First-principles data

Calculations on Li4O6VY [C2, no. 5] with LAK yield a calculated VBM–CBM gap of 2.33 eV. With GGA-PBEsol, we obtain for Co2NiSi6 [P-3m1] a frequency of the lowest Γ-point optical mode (negative values denote imaginary frequencies) of 98.79 cm-1. With GGA-PBE, we obtain for a sheet of Sn3Se4S2 (remark: doubtful) a CBM effective mass of 0.35 mₑ. With PBE+D3(BJ), we obtain for PbMg2I6 [R3m] (-2.4% uniaxial strain along [0001], other dimensions held) a CBM effective mass of 0.57 mₑ. With PBEsol0, we obtain for MgScAlO4 [R3m] (at 8 GPa) a calculated smallest valence-to-conduction band gap at the same k-point of 6.996 eV. Calculations on hafnium oxide [Pbcn, no. 60] with r2SCANh yield a calculated smallest valence-to-conduction band gap at the same k-point of 6.249 eV. In the lab, HfO2 (monoclinic, P21/c) shows a smallest direct gap of 5.61 eV (powder, 300 K, diffuse reflectance). Calculations on TiTaSiGe [Pmmm] (-2% biaxial strain in the (010) plane) with WC yield a mean atomic volume of 15.2 A^3/atom. With GGA-PBEsol, we obtain for W3MoO12 [Cm] a formation energy per atom of -2.16 eV per atom. With MACE-MPA-0+D3(BJ) (machine-learned potential), we obtain for Ga2STe [P-6m2, no. 187] ((0001) plane strained biaxially by +1.5%) a mean atomic volume of 26.4 A^3/atom. With rev-vdW-DF2, we obtain for WTaS4 [P-6m2] a formation energy per atom of -1.07 eV per atom. With PET-OMat-S (machine-learned potential), we obtain for PtRuSi2Ti [I-4m2, no. 119] a C44 of 41.54 GPa, a Hill-averaged Poisson ratio of 0.343, a vL (polycrystal) of 5.554 km s⁻¹, a polycrystalline transverse sound velocity of 2.716 km s⁻¹ and a θD from elastic constants of 365.4 K. With GGA-PBEsol, we obtain for GaIn2N4Sc [Cm, no. 8] ((001) plane strained biaxially by -1%) a calculated VBM–CBM gap of 0.96 eV. With HSE, we obtain for Na3ScF6 [Fm-3m] a calculated VBM–CBM gap of 7.83 eV. With LDA, we obtain for yttrium oxide [P2_1/m, no. 11] ((010) plane strained biaxially by -0.75%) a mean atomic volume of 12.9 A^3/atom. In experiments on unstrained Y2O3 (Ia-3), the volume is 14.90 Å³/atom (295 K, diffraction). With LDA, we obtain for Cu [Fm-3m] (at 7.5 GPa) an average DOS within approximately ±0.2 eV of the Fermi level of 0.278 states/eV per atom and a mean carrier speed at the Fermi energy of 11.45 10⁵ m/s. Calculations on Cd5SeTe4 [C2/m, no. 12] with GGA-PBE yield a Cd-site bond length averaged over the 6 nearest neighbours of 3.024 angstrom. With LDA, we obtain for MoNi2W [Pmm2, no. 25] (remark: doubtful) a mean carrier speed at the Fermi energy of 3.320 10⁵ m/s. With GFN1-xTB (tight binding), we obtain for wurtzite indium nitride [P6_3mc, no. 186] (+3% (0001) biaxial strain, out-of-plane dimension fixed) a ΔE vs. the undeformed cell of 15.93 meV per atom and a direction-averaged in-plane stress σip (positive for tension) of 4.566 GPa. Calculations on Al3GaO6 [R3, no. 146] ((0001) plane strained biaxially by -1.5%) with MACE-MPA-0 (machine-learned potential) yield a ΔE vs. the undeformed cell of 6.684 meV per atom and a direction-averaged in-plane stress σip (positive for tension) of -8.065 GPa. Calculations on Ag2AuIn2 [Aea2, no. 41] with LAK yield an average DOS within approximately ±0.2 eV of the Fermi level of 0.367 states/eV per atom. With PW91, we obtain for GaO7ScSi2 [C2, no. 5] a hole eff. mass (directional harmonic avg.) of 2.164 mₑ. Calculations on SSeSn2 [Pmn2_1, no. 31] (+1% strain along the [001] axis, no transverse cell relaxation) with rev-vdW-DF2 yield a CBM effective mass of 0.18 mₑ. With B3LYP, we obtain for Al2O6SnZn [P-3m1, no. 164] ((0001) plane strained biaxially by +2%) a calculated VBM–CBM gap of 0.17 eV. Calculations on CoFeMnNi9 [Amm2, no. 38] with PET-OMat-S (machine-learned potential) yield a formation energy per atom of -0.06 eV per atom. With r²SCAN, we obtain for hafnium titanate [Pmmm, no. 47] (+0.75% strain applied along the [010] axis) a longest O bond length in the first coordination shell of 2.099 angstrom and a mean transverse strain ε_trans of -0.097 %. With GGA-PBEsol, we obtain for InN7Sc6 [R-3m, no. 166] a calculated smallest valence-to-conduction band gap at the same k-point of 1.076 eV. Calculations on Fe6Ge6Nb [P6/mmm, no. 191] with GGA-PBE yield a lattice constant a of 5.024 angstrom, a unit-cell parameter c of 8.088 angstrom, a density of 8.114 g/cm3, a mean nearest-neighbor separation of 2.523 angstrom, a shortest bond length from Nb to its first coordination sphere of 2.729 angstrom and a longest Nb bond length in the first coordination shell of 3.220 angstrom. Experiment gives it a = 5.032, c = 8.047 Å (powder X-ray diffraction). Calculations on AlAsGa2Sb2 [P3m1, no. 156] with LDA yield a mean atomic volume of 26.2 A^3/atom. With GGA-PBE, we obtain for La4Ni3O8 [I4/mmm] (remark: doubtful) an average DOS within approximately ±0.4 eV of the Fermi level of 0.240 states/eV per atom, a spin polarisation near the Fermi level of -36.32 % and a largest on-site spin moment of 0.605 μ_B. Calculations on zinc-blende gallium nitride [F-43m, no. 216] ((110) plane strained biaxially by -2.4%) with GGA-PBE yield a frequency of the lowest Γ-point optical mode (negative values denote imaginary frequencies) of 533.9 cm-1. With GGA-PBEsol, we obtain for Cs2MnSe2 [Ibam, no. 72] a mean atomic volume of 35.4 A^3/atom. Experimentally, it has a volume of 36.33 Å³/atom (diffraction). Calculations on Zr2CSi [R-3m] (at 2 GPa) with LDA yield an average DOS within approximately ±0.2 eV of the Fermi level of 0.353 states/eV per atom.